At the PET-OMAD-S (machine-learned potential) level, the Au-Cu-Cd-Pb compound AuCuCd2Pb2 (space group F222, #22) (-3% strain applied along the [001] axis) shows an energy relative to the unstrained cell of 2.585 meV/atom and a uniaxial stress, positive in tension of -1.308 GPa. According to DFT (r2SCAN), Hf$_4$NbN$_5$ (space group I4/mmm, no. 139) (remark: doubtful: it includes the strain energy of another functional's geometry) has a formation energy of -1.81 eV/atom. At the DFT-PBE level, La$_3$ScGe$_3$ (space group P$\bar{6}$m2, no. 187) (at p = 1.5 GPa) (remark: doubtful) shows a density of states within about 0.2 eV of the Fermi level of 0.339 states/eV per atom. According to WC, TaWNi$_6$ (space group P$\bar{6}$m2, no. 187) has a density of states within about 0.2 eV of the Fermi level of 0.591 states/eV per atom. According to GW (G0W0@PBE), Ga$_4$PAs$_3$ (space group R3m, no. 160) has a computed band gap of 1.28 eV. As measured, Ga4PAs3 (alloy, F-43m) has a band gap of 1.72 eV (film, photoluminescence). According to MACE-MPA-0 (machine-learned potential), AlNbO$_4$ (space group P$\bar{4}$m2, no. 115) has a formation energy of -2.71 eV/atom. At the DFT-PBE level, CdMg5Te6 (space group C2) (remark: doubtful: it includes the strain energy of another functional's geometry) shows a formation energy of -0.69 eV/atom. According to DFT-PBE, WO$_2$ (space group P2$_1$/c, no. 14) (using the HfO$_2$ cell parameters) has a density of states within about 0.4 eV of the Fermi level of 0.794 states/eV per atom. At the DFT (r2SCAN) level, GaAlN$_2$ (space group P3m1, no. 156) (-0.8% isotropic strain within the (0001) plane) shows a volume of 11.0 Å³/atom. At the GW (G0W0@PBEsol) level, Sn$_3$SiO$_8$ (space group Cmmm, no. 65) shows a computed band gap of 2.98 eV. According to DFT-PBE, La$_2$RuAlO$_6$ (space group P4/mmm, no. 123) (remark: without LO-TO splitting) has a highest zone-center phonon of 770 cm-1. At the DFT-PBE level, FeAl2O4 (space group Fd-3m) (-1% uniaxial strain along [110]) (remark: doubtful: the average over energy may be far from the value at the Fermi level itself, and can even change the other way) shows a density of states within about 0.4 eV of the Fermi level of 0.394 states/eV per atom.